HSE06+D3 run on cubic tricobalt tetroxide (remark: D3 may have made this false; without LO-TO splitting) finished: top zone-centre optical mode = 756 cm^-1; vs experiment: highest zone-centre phonon = 694 cm⁻¹ (spinel, powder, Raman spectroscopy)
RPBE run on neodymium zirconate [#227] finished: volume = 14.5 Å³/atom; vs experiment: volume = 13.86 Å³/atom (diffraction)